r2SCAN gives monoclinic Mg3Ag4Ga2 in C2/m a maximum ρλ over the transport axes of 18.2 ×10⁻¹⁶ Ω m².
r2SCAN gives orthorhombic LaMg4Ag in Pmma a modulus of rigidity (G) of 23.1 GPa, a Young's modulus of 59.2 GPa, a Poisson ratio (ν) of 0.28, a mass density of 3.84 g/cm3, a bulk modulus −V(∂P/∂V) of 45.5 GPa and a universal anisotropy of 1.9.
r2SCAN predicts that tetragonal Ca2MgSbN in P4/mmm has a g(EF) of 0.007 per eV per atom.
r2SCAN+rVV10 gives triclinic C8H12CuN6O4 in P-1 a valence band effective density of states Nv at room temperature of 4.5e+20 per cm³, an E(VB) − E(VB−1) in the spin channel of the valence-band maximum of 0.00 eV and an energy separation between the spin-up and spin-down valence-band maxima of 0.68 eV.
r2SCAN predicts that tetragonal Cu5ZnGa2 in I4/mmm has a size of the Ga NMR quadrupolar coupling CQ of 5.83 MHz and a highest Ga NQR frequency of 3.25 MHz.
r2SCAN gives trigonal SrRuVO6 in P3 an average QTAIM charge of Sr of 1.71 e, an average QTAIM charge of Ru of 2.12 e, an average QTAIM charge of V of 2.34 e and an average QTAIM charge of O of -1.03 e.
r2SCAN gives tetragonal Y2MnPt3Al4 in P-4m2 a bulk elastic modulus of 122 GPa.
r2SCAN+rVV10 shifted to the HSE06 gap gives triclinic CuGaCOCl4 in P-1 a 589 nm refractive index along an indicatrix axis inclined at 32° to a of 1.71, a refractive index at 589 nm at 36° to the c axis of 1.72 and a n(589 nm) at 6° from the b axis of 1.84.
r2SCAN gives monoclinic KGaMo2O8 in C2/c a shortest Mo–O bond length of 1.72 Å, a shortest Ga–O bond length of 1.94 Å and a shortest K–O bond length of 2.74 Å.
r2SCAN+rVV10 gives monoclinic Na3Y2NpSe6 in C2/m an effective hole mass parallel to b of 1.7 m_e and a hole eff. mass (a direction) of 4.3 m_e.
HSE06 predicts that monoclinic K2Nd2US6 in C2/m (remark: 4f levels left out) has a theoretical lowest direct bandgap of 2.67 eV.
r2SCAN gives orthorhombic MgCoGe2 in Cmcm (remark: metallic, and in good metals electrons carry most of the heat) a ratio of bulk modulus to shear modulus of 1.73, a P-wave velocity VP of 5.44 km s⁻¹, a sound velocity vT (shear mode) of 3.11 km s⁻¹, a Debye velocity of 3.45 km s⁻¹, a T_Debye of 416 K and an amorphous limit of the lattice thermal conductivity of 1.1 W/m-K.
r2SCAN+rVV10 predicts that trigonal Rb3Sr2CaCl9 in P-3m1 has an energy above the convex hull of 74 meV per atom, a cohesive energy Ec of 3.96 eV/atom and a mass density of 2.61 g/cm3.
r2SCAN shifted to the HSE06 gap with spin–orbit coupling predicts that zinc-blende BeTe has a static refractive index n(0) of 2.59, an electronic contribution to the dielectric constant of 6.70, a n at 589 nm of 2.73, a direct optical absorption onset E_onset at 1 μm⁻¹ of 4.16 eV, a theoretical absorption threshold measured from the band-gap energy of 1.76 eV and a direct optical absorption onset E_onset at 10 μm⁻¹ of 4.35 eV. In the lab, it shows a refractive index of 2.65 (at 589 nm) and an electronic permittivity of 6.9.
r2SCAN gives Pd3Au2B in Immm a formation energy from the elements of -0.2 eV/atom.
r2SCAN gives orthorhombic BaRhGa3 in Imma a theoretical Eg of 0.0 eV.